Calculated properties

trigonal yttrium oxyselenide (Y2O2Se) (P-3m1)
functional: PET-OMAD-S (machine-learned potential)
volume: 16.8 Å³/atom

monoclinic ordered Ge0.25Si0.75O2 (P2/m)
functional: rigid-ion Morse (force field)
volume: 8.6 Å³/atom

alpha-TiNI (Pmmn)
functional: DFT-LDA
volume: 20.0 Å³/atom
experimental value: volume = 20.68 Å³/atom (diffraction)

cubic ordered VCoSn0.25Si0.75 (P-43m)
functional: DFT (PBE)
volume: 14.0 Å³/atom

tetragonal As1 In4 N1 P2 (P-42m)
functional: PET-MAD-S 1.6 (machine-learned potential)
volume: 23.4 Å³/atom

rhombohedral ordered In0.5Ga0.5Se (R3m)
functional: MACE-MPA-0+D3(BJ) (machine-learned potential)
volume: 27.1 Å³/atom

ThScAs2 (P4/mmm)
functional: r2SCAN meta-GGA
volume: 24.7 Å³/atom

trigonal Al6 As5 P1 (P31m)
functional: DFT (PBE)
volume: 23.1 Å³/atom